First-principles data

| Crystal | Symmetry | Theory | V/N [Å³/atom] | measured |
|---|---|---|---|---|
| Ga$_7$Li$_2$ | C2/m | DFT-r2SCAN | 18.9 | - |
| EuLuSb | I4/mmm | DFT-r2SCAN | 30.2 | - |
| Mn4F11 | P1 | r2SCAN+U | 12.7 | - |
| CaO$_4$SiSr | Pnma | DFT-r2SCAN | 14.9 | CaO4SiSr (Pna21): volume 13.21 Å³/atom (diffraction) |
| Mn4OSe3 | R3m | DFT-r2SCAN | 22.8 | - |
| stannite Cu$_2$MgSe$_4$Sn | - | HSEsol | 23.5 | - |
| Cu$_3$S$_2$ | Im$\bar{3}$ | DFT-r2SCAN | 15.5 | - |
| AlCr$_3$Mg$_2$O$_8$ | R$\bar{3}$m | DFT-r2SCAN | 10.1 | - |
| Zr2CAs | P63/mmc | DFT-r2SCAN | 16.5 | - |
| BaCaSn | Pnma | DFT-r2SCAN | 38.1 | - |
| Ba$_2$CF$_4$O$_2$ | C2/m | DFT-r2SCAN | 19.2 | - |
| rhombohedral GaLaO$_3$ | R$\bar{3}$c | DFT-HSE06 | 11.8 | volume 11.91 Å³/atom (diffraction) |
| NiO$_3$Sc | R3 | r2SCAN+U+rVV10 | 10.1 | - |
| Ba$_2$Sb$_4$Th | R$\bar{3}$m | DFT-r2SCAN | 37.6 | - |
| BrSe$_2$ | Cm | r2SCAN+rVV10 | 32.5 | - |
| rock-salt AgCl | Fm$\bar{3}$m | DFT-r2SCAN | 21.3 | volume 21.33 Å³/atom (diffraction) |
| LaNI | C2/m | r2SCAN+rVV10 | 26.5 | - |
| AsOsTe | P2$_1$2$_1$2 | DFT-r2SCAN | 20.1 | - |
| LiBa2AlO4 | I-4 | r2SCAN+U | 15.1 | - |
| AlHfRu | Pnma | DFT-r2SCAN | 16.7 | - |
| Al$_2$Lu$_4$O | I4/mmm | DFT-r2SCAN | 22.1 | - |
| Al$_2$Be$_3$Ni | P6$_3$/mmc | DFT-PBEsol | 10.3 | - |
| AuCd$_4$Pd$_3$ | P4/mmm | DFT-r2SCAN | 17.4 | - |
| CdNi2O4 | I41/a | r2SCAN+U | 11.0 | - |
| FeO$_2$ | P$\bar{3}$1m | DFT-r2SCAN | 9.2 | FeO2 (P1): volume 14.21 Å³/atom (diffraction) |
| F$_7$Mn$_2$Na | C2/c | DFT-PBE | 15.3 | - |
| Lu3Ta2O9(OH) | Pc | r2SCANh | 11.6 | - |
| PdSb$_2$TiV$_4$ | P$\bar{4}$m2 | DFT-r2SCAN | 16.0 | - |
| GdP$_2$Pd$_2$ | I4/mmm | DFT-r2SCAN | 16.6 | - |
| LiO$_3$SbZn | P$\bar{1}$ | r2SCAN+U | 15.0 | - |
| CoF$_6$Mn$_2$ | C2/c | r2SCAN+U | 11.8 | - |
| CeO$_8$PbSr$_4$ | P2/m | DFT-r2SCAN | 16.0 | - |